First-principles data

Within HSE06@PBE, a (010) slab of orthorhombic barium dichloride (space group Pnma) (9.4 Å film) is found to have a calculated band gap of 6.34 eV.

A sheet of PbSiN2 (space group P3m1) (1 layer) was studied in HSE06@PBE (remark: doubtful), where its E_vac − E_VBM equals 6.55 eV.

Within SCAN, rock-salt magnesium selenide is found to have a mean atomic volume of 20.4 A^3/atom.

A 2D sheet of alpha-germanium(II) selenide (space group Pnma) (2 layers) was studied in rev-vdW-DF2, where its mean nearest-neighbor separation equals 2.554 Å, its thickness d from the bottommost to the topmost atom equals 8.126 Å and its mean layer spacing equals 5.542 Å.

A neutral Mg monovacancy in wurtzite magnesium monoxide (36-atom cell, O-rich) was studied in MACE-MPA-0 (machine-learned potential), where its ΔEf equals 1.60 eV.

A sheet of beta-InSe (space group P63/mmc) (3 layers) was studied in revTPSS, where its electron affinity (EA) equals 4.63 eV. Experimentally, InSe (layered, R3m) has an electron affinity of 4.45 eV (few layers).

Within HSE06@PBE, hawleyite (cadmium monosulfide) is found to have a calculated Eg (direct) of 2.037 eV. In experiments on it, the band gap is 2.4 eV (zincblende, 300 K, direct).

Within DFT-LDA, Ba2ClP (space group R-3m) is found to have a unit cell dimension a of 4.556 Å and a lattice parameter c of 21.87 Å. When it is measured, a = 4.631, c = 22.71 Å (diffraction).

Br4CrCu (space group P2/m) was studied in PET-OMat-S (machine-learned potential) (remark: doubtful: it includes the strain energy of another functional's geometry), where its formation energy per atom equals -0.70 eV atom⁻¹.

A 2D sheet of gallium monosulfide (space group R3m) (4 layers) was studied in HSE06@PBE, where its E_vac − E_VBM equals 6.14 eV. Measurements on GaS (P63/mmc) find an ionisation energy of 6.5 eV (ultraviolet photoemission in ultrahigh vacuum).

A (110) film of InP (about 10 Å thick, with Sb for the outermost P) was studied in HSE06@PBE, where its electron affinity (EA) equals 3.73 eV.

The (11-20) surface of CuPt-ordered InGaSb2 (space group R3m) (9.1 Å film) was studied in DFT (PBEsol) (remark: doubtful: it includes the strain energy of another functional's geometry), where its surface formation energy equals 0.46 J m⁻².